First-principles data

[r2SCAN] AgPt₆Pd₅ in Immm: volume = 15 Å3/atom
[r2SCAN] SnZnMn₄C₂ in P6̄m2: volume = 12 Å3/atom
[r2SCAN] Ba3Ga2GeSi in Imm2: volume = 31 Å3/atom
[r2SCAN] Ni₂Y₂Ge in C2/c: volume = 18 Å3/atom
[r2SCAN+rVV10] C₃H₉NO₃S in P2₁2₁2₁: volume = 8 Å3/atom; vs experiment: volume 8.73 Å³/atom (295 K, diffraction)
[r2SCAN+rVV10] IrNiTe₄ in P2/m: volume = 24 Å3/atom
[r2SCAN] Pt₂La₃B₂N₃ in I4/mmm: volume = 15 Å3/atom
[r2SCAN+rVV10] Cs2Ag2Ni(SCN)6·2H2O in P21/c: volume = 17 Å3/atom; vs experiment: volume 18.75 Å³/atom (293 K, diffraction)